Simulation summary

Calculations on NbSe₂ [#136] with DFT (PBEsol) yield a mean atomic volume of 23 Å³/atom. In the lab, NbSe2 (P-6m2) shows a volume of 21.56 Å³/atom (diffraction).